Simulation summary

In5GaTe3Se3, sheet by PBEsol => formation enthalpy -0.37 eV/atom
Ti2CN (110) surface [P4/mmm, tetragonal], 4.2 Å thick film by LDA (remark: doubtful: it includes the strain energy of another functional's geometry) => specific surface energy 2.00 J/m2
CdSnIBr3 [Cm, monoclinic] by LDA => mh* (harmonic average over directions) 1.107 mₑ
Mg2ZnO3 [Immm], In substituting for Zn, 1 in 5 by PBE => cell parameter a 3.069 Å, b lattice parameter 4.326 Å, cell length c 9.225 Å, average distance from the impurity site to the 6 nearest atoms 2.240 Å, change in average atomic volume 4.286 %
Fe [Fm-3m], (001) surface, 10.2 Å film by PBE => electron work function 4.83 eV [expt.: Fe (Im-3m): work function 4.67 eV ((001) face)]
niobium monoboride (NbB), (001) surface slab, t ≈ 8 Å, outermost Nb atoms replaced with Mo by PBE => average DOS within approximately ±0.2 eV of the Fermi level 0.610 states/eV per atom
Pb2TiNbO6 [P4/mmm, tetragonal] by PBE => average DOS within approximately ±0.4 eV of the Fermi level 0.243 states/eV per atom
Hf2Ni2Al [P4/mbm, tetragonal] by LDA => average DOS within approximately ±0.2 eV of the Fermi level 0.668 states/eV per atom